Computed values

SiC (space group Pm3̄n, cubic) was studied in r2SCAN, harmonic, where its lowest optical phonon at Γ (negative if imaginary) by r2SCAN equals 270 cm⁻¹, its highest phonon at Γ without the LO shift by r2SCAN equals 1049 cm⁻¹, its lowest phonon among the waves that double the cell (negative if imaginary) by r2SCAN equals 154 cm⁻¹, its most imaginary phonon (negative, or 0 if there is none) by r2SCAN equals 0 cm⁻¹, its top of the phonon spectrum by r2SCAN equals 1049 cm⁻¹ and its mean phonon frequency by r2SCAN equals 580 cm⁻¹. In the lab, SiC (3C (zinc blende), F-43m) shows a highest zone-centre phonon of 797.5 cm⁻¹ (292 K, FTIR reflectance).
Within DFT-r2SCAN, Ag3Ga2Al4 (space group P-3m1) is found to have a shear modulus of 41 GPa and a Young's modulus of 106 GPa.
Within DFT-r2SCAN, Os2IrB6 (space group Cmcm) is found to have a density of 12.85 g/cm³, an energy above competing phases of 76 meV/atom, a cohesive energy of 6.86 eV/atom and a states at Fermi level of 0.41 per eV per atom.
the (021) KTlGa₂Te₃ surface (space group C2/m, monoclinic) was studied in r2SCAN+rVV10, where its surface energy equals 0.35 J/m2.
4H-AlN (space group P6₃mc, hexagonal) was studied in DFT-r2SCAN, where its density equals 3.27 g/cm³, its energy above competing phases equals 13 meV/atom and its cohesive energy equals 5.81 eV/atom. Experiment gives AlN (2H, P63mc) a density of 3.26 g/cm³. Experiment gives AlN (wurtzite, P63mc) a cohesive energy of 5.8 eV per atom.
Within DFT-r2SCAN, NaNbO₃ (space group R3m, rhombohedral) is found to have a formation energy of -2.72 eV/atom. Experiment gives NaNbO3 (rhombic, Pbcm) a formation enthalpy of -1325 kJ/mol (298 K).
Within strained cells' stresses (r2SCAN+rVV10), Ag₂GeTe₂Se (space group Cmc2₁, orthorhombic) (temperature: 600, bands: hse06, carriers: holes, doping: 19) is found to have a longitudinal modulus, as AMSET was given it of 65 GPa.
FeInO₃ (space group Pnma, orthorhombic) was studied in r2SCAN+U, where its shear modulus equals 82 GPa and its Young's modulus equals 216 GPa.